BaAlGeF (P4/nmm) by r2SCAN meta-GGA -> energy of formation -1.90 eV per atom
Ag2MgGeTe4 (I-42m, tetragonal) by r2SCAN meta-GGA -> energy of formation -0.32 eV per atom
potassium beryllium arsenide (K4BeAs2) (R-3m, rhombohedral) by r2SCAN meta-GGA -> energy of formation -0.56 eV per atom
intermetallic NbW4 (C2/m, monoclinic) by r2SCAN meta-GGA -> energy of formation -0.05 eV per atom
intermetallic Nd4Hg3 (R-3, rhombohedral) by r2SCAN meta-GGA -> energy of formation -0.46 eV per atom
GdPd2O4 (I41/a) by r2SCAN meta-GGA -> energy of formation -1.77 eV per atom
terbium nickel boride (Tb3Ni13B2) (P6/mmm, hexagonal) by r2SCAN+rVV10 -> energy of formation -0.42 eV per atom
Cu6CrO8Br (Fm-3m, cubic) by r2SCAN+U -> energy of formation -0.98 eV per atom
vanadium oxide (V8O) (P42/mnm, tetragonal) by r2SCAN+rVV10 -> energy of formation -0.56 eV per atom
lanthanum mercury oxide (La3HgO2) (Immm, orthorhombic) by r2SCAN meta-GGA -> energy of formation -2.25 eV per atom
IrCu3 (Pnma) by r2SCAN meta-GGA -> energy of formation 0.03 eV per atom
Hf2AuAl3 (R-3m) by vdW-DF-cx -> energy of formation -0.54 eV per atom
Ba2Ni(OH)6 (P21/c) by r2SCAN+U -> energy of formation -1.74 eV per atom
D024 TiPd3 (P63/mmc, hexagonal) by r2SCAN meta-GGA -> energy of formation -0.66 eV per atom [observed: formation enthalpy -260 kJ/mol]
CaPtTeO6 (P312, trigonal) by r2SCAN meta-GGA -> energy of formation -1.57 eV per atom
Nb2C (Pnma) by r2SCAN meta-GGA -> energy of formation -0.59 eV per atom [observed: Nb2C (β): formation enthalpy -195 kJ/mol (298.15 K)]
Rb2Sb3Te6 (C2/m) by r2SCAN+rVV10 -> energy of formation -0.44 eV per atom
CClF3 (Freon 13) (Cmc21, orthorhombic) by rev-vdW-DF2 -> energy of formation -1.48 eV per atom
UO2F2 (uranium difluoride dioxide) (R-3m, rhombohedral) by HSE06+D3 -> energy of formation -3.42 eV per atom [observed: formation enthalpy -1648.1 kJ/mol (298 K)]
intermetallic Sc3PdCu8 (P3m1, trigonal) by r2SCAN meta-GGA -> energy of formation -0.30 eV per atom
Hg2GeSiP4 (I-4, tetragonal) by r2SCAN+rVV10 -> energy of formation -0.06 eV per atom
protoenstatite (magnesium metasilicate) by r2SCAN0 -> energy of formation -3.12 eV per atom [observed: formation enthalpy -1544 kJ/mol, or -3.2011 eV/atom (Pbcn, 298 K)]
intermetallic Au2Ga3 (P63/mmc, hexagonal) by r2SCAN meta-GGA -> energy of formation -0.22 eV per atom
titanium molybdenum carbide (Ti3MoC3) (Cmcm, orthorhombic) by r2SCAN meta-GGA -> energy of formation -0.76 eV per atom